DFT results

compound	space group	theory	volume [Å³/atom]	experiment
tetragonal Sr2Zn3As2O2	I4/mmm, no. 139	r2SCAN	18	-
orthorhombic Sc2NiSi	Amm2, no. 38	r2SCAN	17	-
BiGaTeO6	P-31c	r2SCAN	13	-
orthorhombic Fe2Sc2Te5	Cmc21, no. 36	r2SCAN	24	-
Ti6CrCo5	Cmmm	r2SCAN	13	-
tetragonal Cs3MnF7	P4/mbm, no. 127	HSE06	21	volume = 19.84 Å³/atom (diffraction)
orthorhombic Ba3GaO5	Pnma, no. 62	r2SCAN	18	-
tetragonal Hf2Ta2Rh	I4/mmm, no. 139	r2SCAN	18	-
Pt6ZnIn	P4/mmm	r2SCAN	15	-
Ca2MnO4	I4/mmm	r2SCAN	11	-
hexagonal NdPt2B	P6222, no. 180	r2SCAN	17	volume = 16.73 Å³/atom (diffraction)
6H-Ba3SrTa2O9	-	HSE06	17	volume = 16.35 Å³/atom (diffraction)